Computed values

V₃C₂Si in P6₃/mmc
functional: HSE06
formation enthalpy: -0.62 eV per atom

MgSc2O4 in Imma
functional: r2SCAN
formation enthalpy: -3.54 eV per atom

TaPd in Pmma
functional: HSE06
atomic volume: 16.1 Å³ per atom

Y₂NO in C2/m
functional: r2SCAN
atomic volume: 14.2 Å³ per atom

TaCo2Al in Fm-3m, -1.5% biaxial strain in the (001) plane
functional: r²SCAN+SOC
density of states within about 0.2 eV of the Fermi energy: 0.210 states/eV per atom
largest local spin magnetic moment μ_spin: 1.151 μ_B
largest magnitude of the atomic orbital moment μ_L: 0.045 μ_B
measured: unstrained TaCo2Al (Fm-3m): ordered moment 0.75 μB (for Co)

SrPd in R-3m
functional: vdW-DF-C09
formation enthalpy: -0.47 eV per atom

Ga₂AlAs₂Sb₅ in R3m
functional: r²SCAN+rVV10
remark: doubtful: it includes the strain energy of another functional's geometry
formation enthalpy: 0.04 eV per atom

H₂InI₅ in P1
functional: rVV10
formation enthalpy: -0.51 eV per atom

Mg₃Nb₂O₈ in R3̄m
functional: OFR2
atomic volume: 11.8 Å³ per atom

TaNi₂Si₂ in I4/mmm, at 10 gigapascals
functional: SevenNet-0 (machine-learned potential)
lowest optical-branch frequency at the BZ center (negative for an imaginary mode): 99.46 cm⁻¹

Ta₃AgAu in I4mm
functional: LDA
remark: doubtful: it includes the strain energy of another functional's geometry
mixing energy relative to Ta₃Au₂ and Ta₃Ag₂ in the I4/mmm structure: -7.448 meV atom⁻¹

SrPb₂O₂I₂ in C2/m, +1% equibiaxial strain in (001)
functional: HSE06
computed smallest direct gap: 3.445 eV

CsKNaP in P-3m1
functional: LDA
remark: doubtful: it relaxed to a cell whose proportions differ from the given one's by over 8%
lowest optical-branch frequency at the BZ center (negative for an imaginary mode): 55.63 cm⁻¹

CsNbO3 in R3m
functional: r2SCAN
⟨ε_∞⟩: 4.336
polarization-averaged long-wavelength refractive index: 2.082
birefringence n_∥ − n_⊥ relative to the optic axis: -0.193

LaAg₃In₂ in Cmmm
functional: AM05
density of states within about 0.2 eV of the Fermi energy: 0.434 states/eV per atom

Mn₂PtNi₉ in P3̄m1
functional: SOGGA11
formation enthalpy: -0.10 eV per atom